According to r²SCAN, ordered SrI0.25Br1.75 (Cm, no. 8) has a calculated band gap Eg of 4.67 eV.
According to PET-OMAD-S (machine-learned potential), ordered Cd0.5Hg0.5Se (P3m1, no. 156) (-1.2% uniaxial deformation along [1-100]) has a mean atomic volume of 28.4 Å3/atom.
At the PET-OMAD-S (machine-learned potential) level, Sr3ZrHfTiO9 (Amm2) shows a mean atomic volume of 13.2 Å3/atom.
According to PBE+U, Rb2Fe3HfF12 (C2/m, no. 12) has a largest atomic spin magnetic moment of 3.780 μ_B.
At the GGA-PBE level, ordered CuIn0.5Al0.5Se2 (P-3m1, no. 164) (remark: without LO-TO splitting) shows a highest phonon wavenumber at q = 0 (without LO–TO splitting) of 336 cm-1.
At the GGA-PBEsol level, CaMnSSe (Cm, no. 8) (-0.8% uniaxial deformation along [100]) shows a mean atomic volume of 20.5 Å3/atom.
At the PET-MAD-S 1.6 (machine-learned potential) level, ordered Sc0.25In0.75N (Pm-3m, no. 221) (+1.2% uniaxial deformation along [111]) shows a lowest zone-center optical phonon frequency (negative if imaginary) of 127.4 cm-1.
At the GGA-PBEsol level, zinc-blende manganese mononitride (biaxially strained by +2% in the (110) plane, cell otherwise fixed) shows an average nearest-neighbor distance of 1.843 angstrom, a min. N–1NN distance of 1.843 angstrom and a largest N–ligand distance in the first coordination shell of 1.849 angstrom.
According to PET-OMat-S (machine-learned potential), Pb2TeS (R-3m) (-1.5% biaxial strain in the (0001) plane) has an E_strain of 2.333 meV/atom and an average in-plane stress (σxx + σyy)/2 (tensile > 0) of -0.821 GPa.
At the r²SCAN level, C49 titanium disilicide (Cmcm, no. 63) shows a formation energy of -0.55 eV per atom. In experiments on TiSi2 (Fddd), the formation enthalpy is -42.9 kcal/mol (298 K).
According to PET-OMat-S (machine-learned potential), Ba2FeVO6 (Pmm2, no. 25) (-4.5% (100) biaxial strain) has a mean atomic volume of 12.7 Å3/atom.
According to GGA-PBEsol, Na3Cu5O4 (Cm, no. 8) has an average Na-site bond length (first coordination sphere) of 2.294 angstrom.
According to MACE-MPA-0 (machine-learned potential), ordered Mg0.5Zn0.5O (P3m1, no. 156) has a mean atomic volume of 12.3 Å3/atom.
According to PET-OMAD-S (machine-learned potential), IrNiGe2 (Pmn2_1, no. 31) has a mean atomic volume of 14.4 Å3/atom.
According to GGA-PBEsol, wurtzite Si0.5Ge0.5 has a density of 3.946 g/cm^3, an average nearest-neighbor distance of 2.393 angstrom, an a-axis length of 3.899 angstrom, a cell length c of 6.438 angstrom and a shortest Si–X distance (X any atom) of 2.393 angstrom.
At the PW91 level, wurtzite InN (P63mc) shows a mean atomic volume of 16.4 Å3/atom. Experiment gives it a volume of 15.39 Å³/atom (diffraction).
At the GGA-PBE level, In2ScAlO4 (P-3m1, no. 164) (remark: doubtful) shows an elastic stiffness constant C44 of 40.48 GPa, a ν (Hill average) of 0.286, a polycrystalline longitudinal elastic wave velocity vl of 6.080 km/s, a transverse sound velocity vt of the polycrystalline aggregate of 3.326 km/s and an elastic Debye temperature θD of 464.2 K.
At the GGA-PBEsol level, ordered Sc0.6Al0.4N (I4/mmm, no. 139) shows a density of 4.211 g/cm^3, an average nearest-neighbor distance of 2.111 angstrom, an a-axis length of 3.075 angstrom, a cell length c of 21.59 angstrom and a ⟨d⟩ from the Al site to its 6 NNs of 2.153 angstrom.
At the SevenNet-l3i5 (machine-learned potential) level, MoSi2-type Cr2Al shows a formation energy of -0.20 eV per atom. In the lab, it shows a formation enthalpy of -32.7 kJ/mol (C11).
According to r2SCAN+rVV10, Ni3Cu3Al2 (Pmm2, no. 25) has a calculated band gap Eg of 0.00 eV.
According to DFT-LDA, Si3Ge2Sn (Imm2, no. 44) (-2.4% uniaxial deformation along [100]) has an E_strain of 5.847 meV/atom and a uniaxial stress (tension positive) of -3.538 GPa.
According to PET-OMAD-S (machine-learned potential), InGa3N4 (Pm) (+1% uniaxial strain along [010]) has a mean atomic volume of 12.4 Å3/atom.
According to HSE06@PBE, vacancy-ordered double perovskite cesium chlorostannate (Fm-3m, no. 225) (-3% (110) biaxial strain) has a calculated band gap Eg of 3.88 eV. In experiments on unstrained Cs2SnCl6 (vacancy-ordered double perovskite, Fm-3m), the band gap is 3.9 eV.
At the GGA-PBEsol level, Cs2ZnSeSO6 (R-3m) (+0.5% biaxial strain in the (0001) plane) shows a lattice strain Δd/d0 of the (0001) planes of -0.599 %.
According to DFT-LDA, body-centered tetragonal elemental tin (I4/mmm, no. 139) (uniaxial ε_[100] = -3.6%, ε⊥ = 0) has a D(E) averaged from about 0.2 eV below to about 0.2 eV above EF of 0.527 states/eV per atom and an avg. Fermi velocity vF of 15.46 10⁵ m/s.
According to DFT-LDA, Sc6NiTe2 (P-62m, no. 189) (-0.8% uniaxial deformation along [11-20]) has a D(E) averaged from about 0.2 eV below to about 0.2 eV above EF of 1.212 states/eV per atom, an E_strain of -0.591 meV/atom and a uniaxial stress (tension positive) of -0.246 GPa.
At the GGA-PBE level, rock-salt carborundum (Fm-3m, no. 225) shows a D(E) averaged from about 0.2 eV below to about 0.2 eV above EF of 0.137 states/eV per atom.
At the GGA-PBEsol level, PbSnS2 (R-3m, no. 166) (+1.5% (11-20) biaxial strain) shows an E_strain of 3.639 meV/atom and an average in-plane stress (σxx + σyy)/2 (tensile > 0) of 1.590 GPa.
According to bond-order (force field), Cd2ZnTe3 (Imm2, no. 44) has a lowest zone-center optical phonon frequency (negative if imaginary) of 61.23 cm-1.
At the PW91 level, Mg2LaNi9 (R-3m, no. 166) shows a D(E) averaged from about 0.4 eV below to about 0.4 eV above EF of 1.041 states/eV per atom and a largest atomic spin magnetic moment of 0.000 μ_B.
At the GGA-PBEsol level, thallium tetrafluoroaluminate (P4/mmm, no. 123) (-1.5% uniaxial deformation along [001]) (remark: without LO-TO splitting) shows a highest phonon wavenumber at q = 0 (without LO–TO splitting) of 639 cm-1.
At the r²SCAN level, Mn2AuAl (Pmmm, no. 47) shows a magnetic moment of 1.76 Bohr magnetons per atom.